First-principles data

At the PBE level, anatase TiO2 (I41/amd) shows a calculated Eg (direct) of 2.482 eV. As measured, TiO2 (I41/amd) has a smallest direct gap of 3.98 eV (anatase, experiment quoted from earlier work).

According to r²SCAN, Mo4Cr2CN5 (P3m1) ((0001)-plane biaxial strain: -3.6%) has an average DOS within approximately ±0.4 eV of the Fermi level of 0.484 states/eV per atom.

According to MS2, a two-dimensional structure of GeSb2S4 (at the lattice parameters of GeSb2Se4) has a calculated bandgap of 0.00 eV.

According to MACE-MPA-0 (machine-learned potential), Ta3NbC4 (P2/m) has an energy relative to the C2/m ordering with 42% unlike pairs of 2.685 meV per atom.

According to PBE, cobalt disulphide (Pa-3) has a cell volume per atom of 13.8 Å³/atom. Measurements on it find a volume of 14.16 Å³/atom (295 K, diffraction).

According to r²SCAN, BaTaS3 (P63/mmc) (on the lattice of BaVS3) has a calculated bandgap of 0.00 eV.

According to revTPSS, barium iron zirconium oxide (BaFe2ZrO6) (P4/mmm) has a calculated bandgap of 0.00 eV.

At the r²SCAN level, a two-dimensional structure of tin(II) selenide (both in-plane lattice constants changed by +3%) (remark: doubtful: it relaxed to a cell whose proportions differ from the given one's by over 8%) shows a calculated Eg (direct) of 1.698 eV.

According to MACE-MPA-0 (machine-learned potential), indium gallium oxide (InGaO3) (R3c) ((0001)-plane biaxial strain: +3%) has a cell volume per atom of 11.8 Å³/atom. When unstrained InGaO3 (P63/mmc) is measured, the volume is 11.42 Å³/atom (diffraction).

At the PBE+D3(BJ) level, WMoS2Se2 (Pm) ((001)-plane biaxial strain: -1.5%) (remark: doubtful) shows an electron effective mass of 0.50 m_e.

At the PBEsol level, Y3Si6N11 (P4bm) shows a directional harmonic mean hole mass ⟨1/mh*⟩⁻¹ of 1.548 m_e.

At the PBEsol level, Sr2ScVO6 (P4/mmm) shows a cell volume per atom of 12.3 Å³/atom.

According to PBEsol, intermetallic WMoAl10 (P312) ((0001)-plane biaxial strain: +1%) has a calculated bandgap of 0.00 eV.

According to MACE-MPA-0 (machine-learned potential), a two-dimensional structure of indium gallium selenide (InGaSe2) (both in-plane lattice constants changed by +1.5%) has a strain energy of 3.630 meV per atom and an average in-plane stress σ2D (+ tensile, − compressive) of 1.089 N/m.

At the MACE-MPA-0 (machine-learned potential) level, ruthenium nickel silicide (RuNiSi4) (R-3m) shows a lowest zone-center optical phonon frequency (negative if imaginary) of 59.23 cm⁻¹.

At the PBE level, intermetallic Li3In (Fm-3m) (-1.5% [110] uniaxial strain) shows an average DOS within approximately ±0.2 eV of the Fermi level of 0.399 states/eV per atom, a mean magnitude of the group velocity on the Fermi surface of 8.460 10⁵ m/s, a strain energy of 0.428 meV per atom and a longitudinal stress in uniaxial tension (+) or compression (−) of -0.442 GPa.

At the vdW-DF-C09 level, alpha-magnesium dihydride (P4_2/mnm) (at 16 GPa) shows a cell volume per atom of 8.2 Å³/atom. Measurements on MgH2 (P42/mnm) at ambient pressure find a volume of 10.27 Å³/atom (diffraction).

According to MACE-MPA-0 (machine-learned potential), intermetallic NbCrMo (P3m1) has a ΔEf of 0.08 eV atom⁻¹.

At the r²SCAN level, tin(II) sulfide (Fm-3m) (at the lattice parameters of SnSe) shows an average nearest-neighbour interatomic distance of 3.004 Å and an average S-site bond length (6 nearest neighbors) of 3.004 Å.

At the PBEsol level, Zr2NbCN2 (Cm) (Cm-type order, 56% pairs of dissimilar atoms) shows a calculated density of 6.973 g cm⁻³, an average nearest-neighbour interatomic distance of 2.162 Å, a lattice parameter along the a axis of 10.59 Å, a b-axis length of 6.008 Å, a length of lattice vector c of 5.355 Å and a cell angle beta (conventional cell) of 118.2 °.

At the PBE level, CuAlAsBr (I212121) (-1.6% biaxial strain in the (001) plane) shows a longest Al–neighbour distance in the first coordination sphere of 2.529 Å and a lattice strain perpendicular to the (001) planes of 1.246 %.

At the PBE level, Zn3P2O8 (C2/c) (+1.6% [010] uniaxial strain) shows an electron effective mass of 0.44 m_e.

According to PBEsol, vacancy-ordered double perovskite potassium hexachlorotitanate(IV) (Fm-3m) (uniaxial [110] strain of +1.6%, laterally clamped) has a strain energy of 0.235 meV per atom and a longitudinal stress in uniaxial tension (+) or compression (−) of 0.392 GPa.

At the PET-OMat-S (machine-learned potential) level, K2NiO2 (I4/mmm) (-2% biaxial strain in the (001) plane) shows a cell volume per atom of 20.0 Å³/atom. In experiments on unstrained K2NiO2 (I4/mmm), the volume is 20.06 Å³/atom (diffraction).

According to rev-vdW-DF2, SnSi5Ge6 (Cm) (+1% uniaxial strain along [010], other dimensions held) has a directional harmonic mean hole mass ⟨1/mh*⟩⁻¹ of 0.120 m_e.

At the TASK level, wurtzite GaP (P63mc) (+1.5% uniaxial strain along [1-100]) shows a directional harmonic mean hole mass ⟨1/mh*⟩⁻¹ of 0.324 m_e. Experimentally, unstrained GaP (F-43m) has a hole mass of 0.5 m_e (298 K).

According to PBE, barium strontium ruthenium oxide (BaSrRu2O6) (Imm2) ((001)-plane biaxial strain: -0.5%) has an average DOS within approximately ±0.2 eV of the Fermi level of 0.386 states/eV per atom, a spin polarization P close to the Fermi level of -40.46 %, a maximum local spin moment of 1.328 μB, a strain energy of 0.662 meV per atom and an avg. in-plane stress (+ = tension) of -1.402 GPa.

According to PBE, Na2Bi2S3Se (Imm2) (+0.8% uniaxial strain along [001]) has a cell volume per atom of 24.9 Å³/atom.

According to Tersoff (force field), Ge2Si (Imm2) (at 4 GPa) has a lowest zone-center optical phonon frequency (negative if imaginary) of 141.8 cm⁻¹.

According to PBE, barium zirconium tin oxide (Ba2ZrSnO6) (P4/mmm) has a cell volume per atom of 14.9 Å³/atom.

At the AM05 level, copper zinc oxide (CuZn4O5) (I-4m2) (remark: doubtful) shows a ΔEf of -1.21 eV atom⁻¹.

At the SevenNet-0 (machine-learned potential) level, Co2OTe (P2_1/m) (remark: doubtful) shows a bulk elastic modulus of 148 GPa.